DFT results

[GFN1-xTB (tight binding)] Ge3C (P3m1) (remark: without LO-TO splitting): highest Γ-point phonon frequency = 673 1/cm
[HISS] NiAs-type TiSe, biaxial ε∥ = +2%, (11-20) plane (remark: without LO-TO splitting): highest Γ-point phonon frequency = 281 1/cm
[PBEsol] Rb2Na2ZrS3Se (P1) (remark: without LO-TO splitting): highest Γ-point phonon frequency = 385 1/cm
[HSE06] Li2MgZnAs2 (No. 115) (remark: without LO-TO splitting): highest Γ-point phonon frequency = 408 1/cm
[PBEsol] CdGa2Se2Te2 (C2) (remark: without LO-TO splitting): highest Γ-point phonon frequency = 234 1/cm
[HSE06] BaMgPH (No. 186), -3% (0001) biaxial strain, out-of-plane dimension fixed (remark: without LO-TO splitting): highest Γ-point phonon frequency = 1217 1/cm
[MACE-MPA-0 (machine-learned potential)] RbCuSeTe2 (No. 15), with the lattice vectors of RbAuSeTe2 (remark: without LO-TO splitting): highest Γ-point phonon frequency = 217 1/cm
[PET-OMat-S (machine-learned potential)] Hf4N (No. 221), -0.75% uniaxial strain parallel to [001] (remark: without LO-TO splitting): highest Γ-point phonon frequency = 495 1/cm
[r2SCAN] LaAlSeS (Pm) (remark: without LO-TO splitting): highest Γ-point phonon frequency = 327 1/cm
[rVV10] ordered Al2Se1.5S1.5 (No. 8), +0.5% uniaxial strain parallel to [001] (remark: without LO-TO splitting): highest Γ-point phonon frequency = 481 1/cm
[rev-vdW-DF2] 1T-PdSe2 (P-3m1), at 20 GPa (remark: without LO-TO splitting): highest Γ-point phonon frequency = 261 1/cm [lab value: PdSe2 (orthorhombic puckered pentagonal layered, Pbca) at ambient pressure: highest zone-centre phonon 271.5 cm⁻¹ (300 K, Raman)]
[PBEsol] CoPtSi2 (Pmc21) (remark: without LO-TO splitting): highest Γ-point phonon frequency = 432 1/cm